According to r²SCAN, Au substituting for Zn in ZnPo (F-43m) (1 in 16) has a unit cell dimension a of 6.329 Å, an avg. dopant–NN distance (4 neighbors) of 2.794 Å and a volume change per atom of 0.171 %.
At the r²SCAN level, α-PbO2 (Pbcn, no. 60) shows a unit cell dimension a of 5.045 Å, a unit-cell parameter b of 5.949 Å and a c lattice constant of 5.481 Å. Measurements on it find a = 4.947, b = 5.951, c = 5.497 Å (diffraction, on the paper's own axes).
According to r²SCAN, tetragonal Sc2Pt3CuSi4 (P-4m2, no. 115) has a unit cell dimension a of 3.889 Å and a c lattice constant of 10.49 Å.
At the r²SCAN level, tetragonal Ag2AuSn (P4/mmm, no. 123) shows a unit cell dimension a of 4.160 Å and a c lattice constant of 4.372 Å.
At the r²SCAN level, a substitutional Cr impurity at the Mn site in cubic VMnFeCo (F-43m, no. 216) (1 in every 8 substituted) (remark: doubtful) shows a unit cell dimension a of 5.814 Å, an avg. dopant–NN distance (8 neighbors) of 2.520 Å and a volume change per atom of -0.403 %.
According to r²SCAN, a substitutional Y impurity at the Sc site (site 2 of 2) in tetragonal MgSc4Ag5 (P4/mmm, no. 123) (1 in every 16 substituted) has a unit cell dimension a of 3.399 Å, a c lattice constant of 17.13 Å, an avg. dopant–NN distance (8 neighbors) of 3.079 Å and a volume change per atom of 1.008 %.
At the r²SCAN level, Ag substituting for In in Ca8PtIn2 (P-1) (1 in 6) shows a unit cell dimension a of 5.405 Å, a unit-cell parameter b of 7.208 Å, a c lattice constant of 9.754 Å, an avg. dopant–NN distance (9 neighbors) of 3.350 Å and a volume change per atom of -0.265 %.
At the r²SCAN level, rhombohedral CaPtAl2 (R3m, no. 160) shows a unit cell dimension a of 4.317 Å and a c lattice constant of 15.94 Å.
According to r²SCAN, a substitutional Sn impurity at the Mg site (site 1 of 2) in tetragonal Mg3WPt12 (P4/mmm, no. 123) (1 in every 6 substituted) has a unit cell dimension a of 3.949 Å, a c lattice constant of 15.73 Å, an avg. dopant–NN distance (12 neighbors) of 2.808 Å and a volume change per atom of 0.898 %.
According to r²SCAN, a substitutional Sb impurity at the Te site (site 3 of 4) in orthorhombic CdHg2Te3 (Pmm2, no. 25) (16.7% Sb-doped) has a unit cell dimension a of 4.563 Å, a unit-cell parameter b of 13.98 Å, a c lattice constant of 6.605 Å, an avg. dopant–NN distance (4 neighbors) of 2.773 Å and a volume change per atom of -0.926 %.
According to r²SCAN, tetragonal Fr2ScAgCl6 (I4/mmm, no. 139) has a unit cell dimension a of 7.452 Å and a c lattice constant of 10.54 Å.
At the r²SCAN level, tetragonal NaAgIn2Te4 (I-4, no. 82) shows a unit cell dimension a of 6.757 Å and a c lattice constant of 12.68 Å.
According to r2SCAN+D3(BJ), a substitutional As impurity at the S site (site 4 of 4) in trigonal Hf2SnS4Se2 (P3m1, no. 156) (1 in every 16 substituted) has a unit cell dimension a of 3.693 Å, a c lattice constant of 17.91 Å, an avg. dopant–NN distance (3 neighbors) of 2.649 Å and a volume change per atom of -0.444 %.
According to r²SCAN, tetragonal Hf2ZrInC (P4/mmm, no. 123) has a unit cell dimension a of 4.492 Å and a c lattice constant of 4.584 Å.
At the HSE06 level, orthorhombic Sn2ZnO3 (Pmn21, no. 31) shows a unit cell dimension a of 3.324 Å, a unit-cell parameter b of 4.987 Å, a c lattice constant of 14.46 Å, a volumetric mass density of 4.862 g/cc, a nearest-neighbor distance averaged over all atoms of 1.995 Å and an average bond length from Zn to its 3 closest atoms of 1.902 Å.
According to r²SCAN, tetragonal Sc2GaAl3N6 (P4mm, no. 99) has a unit cell dimension a of 3.021 Å and a c lattice constant of 12.65 Å.
According to r²SCAN, trigonal PtNi3Si5 (P3m1, no. 156) has a unit cell dimension a of 3.745 Å and a c lattice constant of 9.889 Å.
At the r²SCAN level, N substituting for O (site 1 of 3) in MgZn2O3 (Cc) (1 in 18) shows a unit cell dimension a of 5.556 Å, a unit-cell parameter b of 9.690 Å, a c lattice constant of 5.609 Å, an avg. dopant–NN distance (4 neighbors) of 1.991 Å and a volume change per atom of 0.358 %.
According to r²SCAN, M'-LuTaO4 (P2/c) has a unit cell dimension a of 5.069 Å, a unit-cell parameter b of 5.421 Å and a c lattice constant of 5.252 Å. When it is measured, a = 5.237, b = 5.424, c = 5.058 Å (M'-type fergusonite, P2/a, ceramic, P2/a setting, powder XRD, on the paper's own axes).
According to r²SCAN, Cd substituting for In (site 1 of 6) in In3PAsSb (Pm) (8.33% Cd) has a unit cell dimension a of 7.615 Å, a unit-cell parameter b of 4.321 Å, a c lattice constant of 10.75 Å, an avg. dopant–NN distance (4 neighbors) of 2.644 Å and a volume change per atom of -0.628 %.
At the r²SCAN level, trigonal Sr3ZrAl2O9 (P-3m1, no. 164) shows a unit cell dimension a of 5.521 Å and a c lattice constant of 6.804 Å.
At the HSE06 level, orthorhombic SrCaMgPSb (Cmc21, no. 36) shows a unit cell dimension a of 4.419 Å, a unit-cell parameter b of 16.82 Å, a c lattice constant of 7.701 Å, a volumetric mass density of 3.535 g/cc, a nearest-neighbor distance averaged over all atoms of 2.802 Å and an average bond length from Sb to its 8 closest atoms of 3.192 Å.
At the r²SCAN level, monoclinic MnSb4Se7 (C2/m, no. 12) (remark: not the ground state) shows a unit cell dimension a of 13.38 Å, a unit-cell parameter b of 4.030 Å and a c lattice constant of 12.74 Å.
According to PBEsol, Bi substituting for Si in Mn3Si (P4/mmm) (1 in 8) (remark: doubtful) has a unit cell dimension a of 3.978 Å, a c lattice constant of 2.822 Å, an avg. dopant–NN distance (8 neighbors) of 2.546 Å and a volume change per atom of 4.805 %.